HSE06@PBE run on ZnTe, (110) surface, film 6.4 angstroms in thickness finished: theoretical band gap = 2.21 eV; vs experimental value: bulk ZnTe (F-43m): band gap 2.26 eV
r²SCAN run on LaNi2Ge2 (I4/mmm), (100) surface, 8.3 Å film finished: surface energy = 1.33 J/m2
PBE0@PBE run on orthorhombic ZrGeTe4 (Cmc21), (110) surface, film 7.7 angstroms in thickness finished: theoretical band gap = 1.64 eV; vs experimental value: bulk ZrGeTe4 (Cmc21): band gap 0.5 eV (photoresponse onset)
GGA-PBEsol run on tetragonal PtAl (P4/mmm), (110) surface, film 6.8 angstroms in thickness finished: density of states within about 0.2 eV of the Fermi level = 0.417 states/eV per atom
GGA-PBEsol run on rhombohedral TaGe2Sb (R3m), (11-20) surface, film 3.7 angstroms in thickness finished: ionization energy = 4.90 eV
PET-OMat-S (machine-learned potential) run on orthorhombic MnIrSi (Pnma) finished: energy of formation = -0.55 eV/atom
LDA run on orthorhombic ZnSb, (010) surface, film 11.7 angstroms in thickness finished: electron affinity = 4.18 eV
AM05 run on beta-Si3N4 (P63/m), Sb substituting for Si, 1 in 18 (remark: doubtful: it includes the strain energy of another functional's geometry) finished: substitution energy = 6.79 eV
r²SCAN run on tetragonal TaS4 (P4/mcc) finished: volume = 18.9 Å³/atom
GGA-PBEsol run on orthorhombic ordered Ni2Ge0.5Si0.5 (Pmn21), (100) surface, film 5.6 angstroms in thickness finished: work function = 4.91 eV
GGA-PBE run on monoclinic GeSi2N4 (P21/m), (010) surface, film 5.9 angstroms in thickness finished: theoretical band gap = 1.65 eV
GGA-PBEsol run on orthorhombic In2Al3P4As (Imm2) finished: volume = 22.7 Å³/atom
GGA-PBEsol run on rhombohedral Ta2CoNiSi2 (R3m), neutral Co vacancy defect, 24-atom supercell, elemental reference states finished: defect formation energy = 0.97 eV
PBE+D3(BJ) run on Hf3ZrS8 (C2/m), sheet, 1 layer finished: electron affinity = 5.21 eV
r²SCAN+SOC run on tetragonal Ba5Si3 (P4/ncc), Ga dopant on a Si site (next to 1 Si), 1/12 substitution finished: density of states within about 0.4 eV of the Fermi level = 0.550 states/eV per atom
GGA-PBE run on tetragonal ordered Zr0.5Ti0.5O2 (I-4m2), Nb dopant on a Ti site, 1/5 substitution finished: theoretical widest gap near the Fermi level = 2.575 eV, theoretical gap between filled and empty levels = 0.000 eV; vs experimental value: undoped Zr0.5Ti0.5O2 (alloy, Pbcn): band gap 3.65 eV (diffuse reflectance at room temperature)